Computed values

At the HSE06 hybrid DFT level, K5AuCl4 (space group C2/m) shows a calculated band gap of 3.97 eV.

According to r2SCAN meta-GGA, a (10-11)-oriented surface of BaMg2Bi2 (space group P-3m1, No. 164) has an ionization energy of 3.81 eV.

According to r2SCAN+rVV10, Ca2YSe3 (space group P-3m1, No. 164) has a particle elongation (Gibbs–Wulff construction) of 1.01, a Wulff shape flatness of 1, an area fraction of the dominant facet family in the Wulff shape of 100 %, a Wulff-averaged surface energy of 0.639 J/m^2, a formation energy of a 5-nanometer particle of -2.083 eV atom⁻¹ and a degree of sphericity of the equilibrium crystal habit of 0.81.

According to r2SCAN meta-GGA, Ba8Zn7Pd(CO3)8F16 (space group P-6, No. 174) has a volume per atom of 12.6 Å3/atom.

At the r2SCAN meta-GGA level, cesium telluride (space group Pnma, No. 62) shows a volume per atom of 53.2 Å3/atom.

According to r2SCAN meta-GGA, a (001)-oriented surface of Ba2GaGeP (space group P21/m, No. 11) has an ionization energy of 1.44 eV.

According to r2SCAN meta-GGA, barium zinc oxysulfide (space group Cmcm, No. 63) has a volume per atom of 19.6 Å3/atom. Measurements on it find a volume of 19.47 Å³/atom (240 K, diffraction).

According to r2SCAN meta-GGA, Ba3Hg8Sn3 (space group C2/m) has a net spin moment of 0.00 μ_B/atom.

According to r2SCAN+rVV10, Li2PtSb (space group F-43m, No. 216) has a shear modulus of 36 GPa and a tensile modulus of 95 GPa.

At the r2SCAN meta-GGA level, Hf4NbC4 (space group I4/m) shows a shear modulus of 142 GPa and a tensile modulus of 348 GPa.

According to HSE06 hybrid DFT, Tl4As2S5 (space group Cm, No. 8) has a calculated band gap of 1.54 eV.

According to r2SCAN meta-GGA, a (10-14)-oriented surface of Ag7In6 (space group R-3m, No. 166) has a surface energy per unit area of 0.61 J/m^2.

According to HSE06 hybrid DFT, La8BiSc7O24 (space group P-1, No. 2) has a calculated band gap of 4.11 eV.

At the r2SCAN meta-GGA level, GdSc2N3 (space group P-3m1) (remark: the magnetic order is undecided) shows a maximum local magnetic moment of 6.89 μ_B, a saturation magnetization of 1.07 T, a magnitude of the spin polarisation of the Fermi-level density of states of 100 % and a ferromagnetic stabilization energy relative to the lowest competing magnetic order of 1 meV per magnetic atom.

According to HSE06 hybrid DFT, YBi3O6 (space group Ia-3, No. 206) has a calculated band gap of 3.57 eV.

According to r2SCAN meta-GGA, the (0001) surface of MoAlGe (space group P3212) has a work function φ of 4.11 eV.

At the HSE06 hybrid DFT level, Mg11Mn2O13 (space group Immm) shows a net spin moment of 0.00 μ_B/atom.

According to r2SCAN meta-GGA, TaW31 (space group Fm-3m, No. 225) has a ΔH_f of -0.02 eV atom⁻¹.

According to r2SCAN meta-GGA, a (201)-oriented surface of rhodium ditelluride (space group Pa-3, No. 205) has a surface energy per unit area of 0.56 J/m^2.

According to r2SCAN meta-GGA, a (122)-oriented surface of CdInAsS (space group Pmn21, No. 31) has a surface energy per unit area of 0.51 J/m^2.

According to r2SCAN meta-GGA, Hf5Tl2C3 (space group R-3m, No. 166) has a shear modulus of 103 GPa and a tensile modulus of 251 GPa.

At the r2SCAN meta-GGA level, CuInSiTe4 (space group I-4, No. 82) shows a volume per atom of 31.7 Å3/atom.

According to HSE06+D3, PtS2 (space group P-3m1) has a net spin moment of 0.00 μ_B/atom.

According to r2SCAN meta-GGA, a (111)-oriented surface of Mn15Ni16Bi (space group Fm-3m, No. 225) has a surface energy per unit area of 1.84 J/m^2.

According to r2SCAN+rVV10, a neutral Cu vacancy in Cu2HgSnSe2S2 (space group C2) (Cu-rich) has a formation energy E_f of 0.60 eV.

At the r2SCAN meta-GGA level, Zr2CBr2 MXene shows a mass density of 5.65 g/cc, a cohesive energy (E_coh) of 5.78 eV atom⁻¹ and a DOS at the Fermi level of 0.219 per eV per atom.

At the r2SCAN meta-GGA level, Ti4TaC5 (space group I4/m, No. 87) shows a volume per atom of 10.3 Å3/atom.

At the r2SCAN meta-GGA level, a (105)-oriented surface of ScTi2N2 (space group Immm, No. 71) shows a work function φ of 2.95 eV.

According to r2SCAN+rVV10, BaAg7Cl12 (space group Im-3, No. 204) has a bulk modulus B of 49 GPa.

According to r2SCAN meta-GGA, Sc8C4N (space group C2/m, No. 12) has a ΔH_f of -0.82 eV atom⁻¹.

At the r2SCAN meta-GGA level, Lu12Ta3TcO28 (space group C2, No. 5) shows a mass density of 9.48 g/cc, a ΔE vs. competing phases of 13 meV/atom and a cohesive energy (E_coh) of 7.21 eV atom⁻¹.

At the r2SCAN+rVV10 level, a (001)-oriented surface of MgZrN2 (space group I41/amd, No. 141) shows an EA (semi-local DFT) of 3.50 eV and a semi-local DFT ionization potential (IP) of 4.43 eV.